DFT results

crystal; symmetry; case; method; remark; result; lab value
orthorhombic InS; Pnnm, no. 58; -; r²SCAN with independent particles and HSE06's gap, at long wavelengths; -; "IPA birefringence Δn(0) in the static limit 0.299; long-wavelength refractive index (IPA) 2.89"; -
Zr5N4; Cmmm; -; linear response in r²SCAN; -; EPC constant λ 0.99; -
tetragonal Zn₂AuInTe₄; I-42m, no. 121; temperature: 300; PBEsol; -; lattice thermal conductivity κl parallel to c at T = 300 K from Boltzmann transport calculations with the PBEsol functional 1.56 W m⁻¹ K⁻¹; -
CsInTe2; I4/mcm; -; r²SCAN+rVV10; -; cell volume per atom 39 Å³ per atom; CsInTe2 (C2/c): volume 42.56 Å³/atom (293 K, diffraction)
orthorhombic BaHfTe₃; Pnma, no. 62; temperature: 300; r²SCAN+rVV10; -; "lattice thermal conductivity along the most conductive direction at 300 K (BTE, r2SCAN) 1.33 W m⁻¹ K⁻¹; Tr(κL)/3 of the isotopically pure material at 300 K (BTE, r2SCAN functional) 1.17 W m⁻¹ K⁻¹; 4-phonon to total scattering rate ratio for heat-carrying modes (phonon BTE, r2SCAN, 300 K) 8.1 %; mean free path above which phonons carry half of the heat at 300 K (Boltzmann transport, r²SCAN) 6.9 nm; κL along a at 300 K (BTE, r2SCAN) 1.24 W m⁻¹ K⁻¹; r2SCAN lattice thermal conductivity κL in the b direction at 300 K from the phonon Boltzmann equation 1.33 W m⁻¹ K⁻¹"; -
trigonal NiCuAl₃; P-3m1, no. 164; -; r²SCAN; -; cell volume per atom 14 Å³ per atom; -
cubic Na₃In₅F₁₂; Im-3, no. 204; wavelength: 633, thickness: 10; r²SCAN+rVV10; -; "smallest eigenvalue of the plasma frequency tensor 2.43 eV; principal plasma energy ratio ħω_p,mid/ħω_p,max 1; width of the transparency window above the lowest plasmon 0.00 eV; reflectivity R(λ = 633 nm) 23 %; plasmonic FOM (−Re ε/Im ε) at 633 nm 0.10; L* value 41"; -
2H-LiNbS₂; P6₃/mmc, no. 194; -; r²SCAN; -; net magnetic moment μ 0.0 μ_B/atom; -
CuBe2BS4; I-42m; (110) surface; r²SCAN; -; surface formation energy 0.6 J/m²; -
monoclinic MnPdPt₂O₆; P2/m, no. 10; -; HSE06; without scattering by spins; "HSE06 lattice thermal conductivity in the a direction at 300 K from the phonon BTE 25.09 W m⁻¹ K⁻¹; phononic thermal conductivity κph parallel to the crystallographic b axis at 300 K from the BTE at the HSE06 level 34.15 W m⁻¹ K⁻¹; lattice thermal conductivity along the c axis at 300 K (BTE, HSE06) 22.88 W m⁻¹ K⁻¹; average isotopically pure lattice thermal conductivity at 300 K (BTE, HSE06) 28.27 W m⁻¹ K⁻¹; phonon thermal conductivity in the direction of highest conductivity at 300 K from HSE06 Boltzmann transport calculations 34.15 W m⁻¹ K⁻¹"; -
TaBe2; Fd-3m; -; PBEsol; -; compression modulus 175 GPa; -
rhombohedral Be₂GeO₄(21-31) surface; R-3, no. 148; -; r²SCAN; -; valence band maximum below the vacuum level 7.8 eV; -
tetragonal KMn₂Bi₂; I4/mmm, no. 139; -; r²SCAN+rVV10; -; net magnetic moment μ 0.0 μ_B/atom; -
In3SeS3; R-3m; -; r²SCAN+rVV10; -; "visible light transmittance of a film 200 nm thick 2 %; plasmonic FOM (−Re ε/Im ε) at 555 nm 0.00; reflectivity R(λ = 555 nm) 29 %; ΔR between polarizations at 555 nm 2 points"; -
TiGeSi; C2/c; -; r²SCAN; -; ρph(300 K) along the best-conducting direction (r2SCAN, SOC-corrected where applicable) 12.13 μΩ·cm; -
FeSi; Pm-3m; -; r²SCAN; -; compression modulus 271 GPa; bulk modulus 225 GPa (powder, experimental equation of state to 67 GPa)
LiSc5Zr3N9; Fmm2; -; r²SCAN; -; "ρ(300 K) for 8 nm × 8 nm wire (r2SCAN, SOC-corrected where applicable) 34.8 μΩ·cm; Drude relaxation time at 300 K (r2SCAN, with any spin-orbit correction) 21.6 fs; r2SCAN Ziman electron-phonon resistivity at 77 K, SOC-corrected where applicable 0.75 μΩ·cm; bare plasma frequency from the r2SCAN functional, after any correction for spin-orbit effects 3.38 eV; temperature coefficient of the phonon-limited resistivity at 300 K 0.525 % per K; ρ_max/ρ_min over directions (r2SCAN, SOC-corrected where applicable) 1.35"; -
anatase HfO₂(101) surface; -; -; r²SCAN; -; surface formation energy 1.1 J/m²; -
hexagonal TlBiSb; P-6m2, no. 187; -; r²SCAN+rVV10; -; cell volume per atom 30 Å³ per atom; -
monoclinic ZnBe₁₃S₁₅; Cm, no. 8; -; r²SCAN; -; net magnetic moment μ 0.0 μ_B/atom; -
SmNi2B2C; I4/mmm; -; r²SCAN; -; compression modulus 189 GPa; -
orthorhombic Er₂HfS₅; Pbam, no. 55; -; r²SCAN+rVV10; -; "shear modulus 51 GPa; Young's modulus 128 GPa"; -
orthorhombic CdGeTe₂; Pnma, no. 62; -; r²SCAN+rVV10; -; cell volume per atom 33 Å³ per atom; -
orthorhombic ThOsSb₃; Pbcm, no. 57; -; revTPSS; -; net magnetic moment μ 0.0 μ_B/atom; -
rhombohedral LuBO₃; R-3c, no. 167; -; PBE0; -; cell volume per atom 13 Å³ per atom; -
hexagonal Mg₂Hf₃Ge₃; P6₃/mcm, no. 193; -; r²SCAN; -; "shear modulus 56 GPa; Young's modulus 144 GPa"; -
CaGe3Se4; R3m; -; B3LYP; -; formation energy -0.7 eV per atom; -
tetragonal LiFe₂CrV₂O₈; P4₃2₁2, no. 96; -; r²SCAN+U; -; "maximum local magnetic moment 3.72 μ_B; spontaneous magnetization 0.24 T; ferromagnetic stabilization energy relative to the lowest competing magnetic order -158 meV per magnetic atom"; -
orthorhombic AuVO₃; Imma, no. 74; carriers: holes; HSE06; or more; HSE06-calculated hole mass mh along the highest-mass direction 50 m0; -
orthorhombic Sc₂W₃O₁₂(100) surface; -; -; r²SCAN; -; surface formation energy 0.4 J/m²; -
Ti₂InC MAX phase; -; -; r²SCAN; -; "density 6.15 g cm⁻³; E_hull (compound itself excluded from the hull) -43 meV atom⁻¹; cohesive energy Ec 5.63 eV per atom; total DOS at the Fermi energy 0.28 per eV per atom"; density 6.19 g/cm³ (X-ray diffraction)
orthorhombic Ca₃YO₄; Cmmm, no. 65; -; r²SCAN; -; "width of the transparency window above the lowest plasmon 3.35 eV; photon-energy span of the hyperbolic band 0.00 eV; CIELAB chroma 90; L* value 58; CIELAB a* 32; CIELAB yellow-blue coordinate b* 84"; -